crystal, symmetry, system, method, volume [Å³/atom], expt.
rock salt CdS, No. 225, -, r2SCAN+D4, 20.1, CdS (F-43m): volume 24.81 Å³/atom (diffraction)
C15 Mo2Zr, No. 227, under an applied pressure of 5 GPa, DFT (LDA), 17.1, Mo2Zr (Fd-3m) at ambient pressure: volume 18.15 Å³/atom (diffraction)
α-CTa2, No. 164, +2% axial strain in the [0001] direction, MACE-MPA-0 (machine-learned potential), 13.9, "unstrained CTa2 (P-3m1): volume 13.77 Å³/atom (293 K, diffraction)"
α-Pt2Si, -, -, DFT-PBE, 16.0, volume 15.49 Å³/atom (diffraction)